{"compound": "ScInN₂", "space_group": "#12", "method": "GGA-PBEsol", "reciprocal of the direction-averaged inverse hole effective mass [m_0]": 0.524, "relative energy vs. Cm ordering [meV per atom]": -6.931}
{"compound": "AgAl", "space_group": "#59", "method": "r²SCAN", "volume per atom [Å³ per atom]": 16.3, "observed": "AgAl (R-3m): volume 17.18 Å³/atom (diffraction)"}
{"compound": "SmS", "space_group": "#225", "system": "uniaxial strain ε = +1% along [110]", "method": "GGA-PBEsol", "magnetic moment [Bohr magnetons per atom]": 2.93}
{"compound": "β-SrCN₂", "method": "GGA-PBEsol", "minimum optical phonon frequency ω_min at the Γ point (imaginary modes negative) [cm^-1]": 202.9}
{"compound": "AlB5N6", "space_group": "P-6m2", "method": "MACE-MPA-0 (machine-learned potential)", "remark": "doubtful: it includes the strain energy of another functional's geometry", "ΔEf [eV atom⁻¹]": -0.81}
{"compound": "Ca₂RuSnO₆", "space_group": "#123", "method": "GGA-PBE", "remark": "doubtful", "spin polarization around the Fermi energy [%]": -32.77, "maximum atom-resolved spin moment [μB]": 1.319}
{"compound": "A-site-ordered perovskite CaCu₃Ru₄O₁₂", "method": "GGA-PBE", "magnetic moment [Bohr magnetons per atom]": 0.19}
{"compound": "TaGe₂", "space_group": "#139", "system": "using the WGe₂ cell parameters", "method": "GGA-PBE", "remark": "doubtful: differences from other cells or methods may come from unequal k-meshes, smearings or other settings; without LO-TO splitting", "maximum zone-center phonon frequency (no LO-TO splitting) [cm^-1]": 251}
{"compound": "Sr₂HfSnO₆", "space_group": "#225", "method": "PBE0@PBE", "computed lowest direct bandgap [eV]": 6.540}
{"compound": "Ca₃AsBiO₇", "space_group": "#107", "method": "PBE+D3(BJ)", "calculated density [g/cc]": 4.922, "average nearest-neighbor distance [Å]": 2.093, "lattice parameter a [Å]": 4.069, "unit-cell parameter c [Å]": 21.04, "average Bi-site bond length (6 nearest neighbors) [Å]": 2.127}
{"compound": "PbZnSSe", "space_group": "#160", "method": "GGA-PBE", "remark": "without LO-TO splitting", "maximum zone-center phonon frequency (no LO-TO splitting) [cm^-1]": 279}
{"compound": "MoReS₄", "space_group": "#187", "system": "external pressure of 4 GPa", "method": "PBE+D3(BJ)", "average DOS within approximately ±0.2 eV of the Fermi level [states/eV per atom]": 0.491}
{"compound": "PdAuSn₈", "space_group": "#21", "system": "+1.5% biaxial strain parallel to (001)", "method": "WC", "average DOS within approximately ±0.2 eV of the Fermi level [states/eV per atom]": 0.443}
{"compound": "SiGe", "space_group": "P21", "method": "PET-OMat-S (machine-learned potential)", "volume per atom [Å³ per atom]": 19.8}
{"compound": "Ti₂CN", "space_group": "#123", "system": "uniaxial strain ε = +1% along [100]", "method": "GGA-PBEsol", "volume per atom [Å³ per atom]": 9.6}
{"compound": "GeBi2Sb2Te7", "space_group": "P-3m1", "system": "+1.5% biaxial strain in the (0001) plane", "method": "rev-vdW-DF2", "elastic strain energy [meV per atom]": 2.800, "direction-averaged in-plane stress σip (positive for tension) [GPa]": 0.985}
{"compound": "Gd2Ti2O5Se2", "space_group": "I4/mmm", "method": "PBE+U", "magnetic moment [Bohr magnetons per atom]": 0.00}
{"compound": "Pr₃Ni₂₀Ge₆", "space_group": "#225", "method": "GGA-PBE", "volume per atom [Å³ per atom]": 14.0}
{"compound": "vacancy-ordered double perovskite Cs2SnCl6", "space_group": "Fm-3m", "system": "+1.6% uniaxial strain along [001]", "method": "HSE06@PBE", "computed VBM–CBM gap [eV]": 3.96, "observed": "unstrained Cs2SnCl6 (vacancy-ordered double perovskite, Fm-3m): band gap 3.9 eV"}
{"compound": "Al₃PAs₂", "space_group": "#156", "method": "LDA", "volume per atom [Å³ per atom]": 21.5}
{"compound": "RuB₄", "space_group": "#58", "system": "uniaxial strain ε = +2.4% along [100]", "method": "GGA-PBE", "longest center-to-vertex distance in the B coordination polyhedron [Å]": 2.229, "average transverse strain [%]": -0.831}
{"compound": "Li₂PbO₃", "space_group": "#36", "method": "GGA-PBEsol", "volume per atom [Å³ per atom]": 12.5}
{"compound": "CdZnSSe", "space_group": "P3m1", "method": "GGA-PBEsol", "ΔEf [eV atom⁻¹]": -0.60}
{"compound": "Pt₃PdGe₂Si₂", "space_group": "#6", "system": "uniaxial strain ε = -1.6% along [100]", "method": "r2SCAN+rVV10", "average DOS within approximately ±0.2 eV of the Fermi level [states/eV per atom]": 0.235}